Computed values

compound & space group & system & theory & remark & result & expt. \\
\hline
calcite-type MgCO$_{3}$ & - & - & PET-MAD-S 1.6 (machine-learned potential) & - & lowest ω$_{opt}$(Γ) (< 0 if imaginary) 211.9 cm⁻¹ & - \\
HfPtS$_{4}$ & P2/m & - & PBE+D3(BJ) & - & directionally averaged hole effective mass (harmonic mean) 0.572 m0 & - \\
SnPbO$_{2}$ & Cm & - & HSE06@PBE & - & calculated energy band gap 2.1 eV & - \\
Zn$_{3}$GeO$_{4}$ & Cm & - & rev-vdW-DF2 & - & volume 13 Å^3/atom & - \\
MoPt2Si3 & Pmc21 & -0.75% uniaxial strain along [001] & PBE & - & average DOS within approximately ±0.4 eV of the Fermi level 0.222 states/eV per atom; total energy per atom referenced to zero strain 0.750 meV per atom; uniaxial stress (+ tensile, − compressive) -2.188 GPa & - \\
VS2 & - & sheet, +1% biaxial strain in its plane & PBE & - & mean nearest-neighbour distance 2.380 Å; distance between the outermost atomic planes 2.976 Å; minimum distance from V to its nearest neighbors 2.380 Å; longest V–X distance (X = first-shell neighbor) 2.380 Å & - \\
CuCl$_{2}$ & - & free-standing 2D crystal, under an in-plane biaxial strain of +1% & PBEsol & doubtful & work function Φ 6.4 eV & - \\
GeSi$_{2}$O$_{6}$ & C2 & uniaxially strained by -1.6% along [001] & GLLB-SC & - & calculated energy band gap 7.9 eV & - \\
ZrNb2CN2 & P3m1 & - & SCAN & doubtful: it includes the strain energy of another functional's geometry & heat of formation -1.2 eV/atom & - \\
trigonal Se & P3221 & -3.6% biaxial strain in the (0001) plane & LDA & - & total energy per atom referenced to zero strain 11.52 meV per atom; average in-plane stress (tensile positive) -2.091 GPa & - \\
AgInSe$_{2}$ & R$\bar{3}$m & uniaxially strained by +1.6% along [1$\bar{1}$00] & PBEsol & - & c-axis lattice parameter 19.24 Å; D$_{calc}$ 7.254 g/cm^3; mean nearest-neighbour distance 2.782 Å; minimum distance from In to its nearest neighbors 2.790 Å; longest In–X distance (X = first-shell neighbor) 2.811 Å; mean transverse strain ε$_{trans}$ -0.560 % & AgInSe2 (α-NaFeO2 type, R-3m): a = 3.947, c = 19.884 Å (300 K, high-pressure phase, metastable at 1 bar); unstrained AgInSe2 (chalcopyrite, I-42d): density = 5.81 g/cm³ (X-ray) \\
1T-TiSe$_{2}$ & - & - & r²SCAN+rVV10 & - & volume 22 Å^3/atom & volume = 21.60 Å³/atom (diffraction) \\
ordered Hf$_{0.25}$Zr$_{0.5}$Ti$_{0.25}$O$_{2}$ & P$\bar{4}$2m & - & PBEsol & - & unit-cell parameter a 5.036 Å; c-axis lattice parameter 5.051 Å; D$_{calc}$ 6.957 g/cm^3; mean nearest-neighbour distance 1.992 Å; longest Zr–X distance (X = first-shell neighbor) 2.323 Å & - \\
NaBiPI & R3m & - & PET-OMat-S (machine-learned potential) & - & polycrystalline shear modulus in the Voigt-Reuss-Hill approximation 15.83 GPa; E$_{VRH}$ 40.21 GPa; elastic modulus C$_{11}$ 57.44 GPa; elastic modulus C$_{12}$ 19.09 GPa; elastic modulus C$_{13}$ 17.39 GPa; elastic modulus C$_{33}$ 42.65 GPa & - \\
HfSnO$_{4}$ & Cmmm & - & PBE & - & calculated E$_{g}$ (direct) 2.406 eV & - \\
TaNb$_{2}$N$_{3}$ & P$\bar{6}$m2 & (0001)-plane biaxial strain: +3% & PET-OMat-S (machine-learned potential) & - & total energy per atom referenced to zero strain 41.26 meV per atom; average in-plane stress (tensile positive) 18.64 GPa & - \\
CuGaW$_{2}$O$_{8}$ & P2 & +1.5% [001]/[010] shear strain & RPBE & - & total energy per atom referenced to zero strain 0.484 meV per atom; shear stress 0.920 GPa & - \\
LiAuS & Fddd & +3% biaxial strain in (100), no Poisson relaxation & PET-OMat-S+D3(BJ) (machine-learned potential) & - & total energy per atom referenced to zero strain 10.52 meV per atom; average in-plane stress (tensile positive) 2.753 GPa & - \\
La$_{2}$YScO$_{6}$ & P3m1 & - & PBE & - & heat of formation -3.4 eV/atom & - \\
GdRu2Ge2 & I4/mmm & -0.5% biaxial strain in the (001) plane & SevenNet-0 (machine-learned potential) & - & total energy per atom referenced to zero strain 0.570 meV per atom; average in-plane stress (tensile positive) -0.973 GPa & - \\
InAlPSb & P-4m2 & -2% uniaxial strain along [100] & SevenNet-l3i5 (machine-learned potential) & - & lowest ω$_{opt}$(Γ) (< 0 if imaginary) 50.69 cm⁻¹ & - \\
CoAu$_{2}$Cu & C2/m & (100)-plane biaxial strain: +2% & RPBE & - & average DOS within approximately ±0.2 eV of the Fermi level 0.979 states/eV per atom; average electron speed at the Fermi level 2.647 10⁵ m/s; degree of spin polarisation around E$_{F}$ -71.19 %; maximum site-projected spin moment 1.879 μB; total energy per atom referenced to zero strain 7.886 meV per atom; average in-plane stress (tensile positive) 3.861 GPa & - \\
RuCo$_{2}$Ni$_{2}$Si$_{10}$ & R$\bar{3}$m & (0001)-plane biaxial strain: -2% & SevenNet-l3i5 (machine-learned potential) & - & total energy per atom referenced to zero strain 4.738 meV per atom; average in-plane stress (tensile positive) -2.651 GPa & - \\
ordered Sn$_{0.5}$Ge$_{0.1}$Si$_{0.4}$ & Imm2 & - & r²SCAN & doubtful: it includes the strain energy of another functional's geometry & heat of formation 0.1 eV/atom & - \\
ordered Ga$_{0.5}$Al$_{0.5}$N & P3m1 & +4.5% biaxial strain in (0001), no Poisson relaxation & PBE & - & calculated E$_{g}$ (direct) 2.194 eV & - \\
Fe$_{5}$Co$_{3}$ & Im$\bar{3}$m & (111)-plane biaxial strain: +1.5% & PBEsol & - & volume 11 Å^3/atom & - \\
MoReS$_{3}$Se & Pmm2 & uniaxially strained by -1.6% along [010] & rev-vdW-DF2 & - & volume 18 Å^3/atom & - \\
GaAlNP & R3m & - & PBE & - & volume 16 Å^3/atom & - \\
ordered Ge$_{0.7}$Si$_{0.3}$ & R3m & uniaxially strained by -2% along [11$\bar{2}$0] & Tersoff (force field) & - & total energy per atom referenced to zero strain 3.917 meV per atom; uniaxial stress (+ tensile, − compressive) -2.850 GPa & - \\
Ta4Ru2C3N3 & P-62m & - & r²SCAN & doubtful: it includes the strain energy of another functional's geometry & heat of formation -0.5 eV/atom & - \\
RuCoIrSi$_{6}$ & I4mm & - & PBE & - & volume 15 Å^3/atom & - \\
ordered In$_{0.5}$Ga$_{0.5}$P$_{0.75}$Sb$_{0.25}$ & Amm2 & uniaxially strained by -2.4% along [100] & r²SCAN & - & volume 25 Å^3/atom & - \\